We ran r2SCAN0 on NaLi2Sb [Fm-3m] (at 7.5 gigapascals) and found that its computed band gap is 2.42 eV. When Mg0.5Zn0.5O (alloy) is measured, the band gap is 4.5 eV (film). We ran HSE06@PBE on MgZnO2 [P-4m2] (biaxial ε∥ = +1.6%, (100) plane) and found that its computed band gap is 3.59 eV. We ran r2SCAN meta-GGA on SbGaP2 [R3m] and found that its computed band gap is 0.00 eV. When Ti2Li [P63/mmc] is calculated with GGA-PBEsol, the computed band gap is 0.00 eV. We ran HSE06@PBE on cristobalite-type BPO4 [I-4] (+3% biaxial strain in the (100) plane) and found that its computed band gap is 9.16 eV. When ScAlN2 [P-4m2] is calculated with GW (G0W0 from PBE), the computed band gap is 3.16 eV. In experiments on MgZn2O3 (alloy, P63mc), the band gap is 3.99 eV (film, optical transmission). We ran r2SCAN+D3(BJ) on MgZn2O3 [I-4m2] (+2% biaxial strain in the (100) plane) and found that its computed band gap is 1.82 eV. When AlNiBN [P4/nmm] is calculated with HSEsol, the computed band gap is 0.00 eV.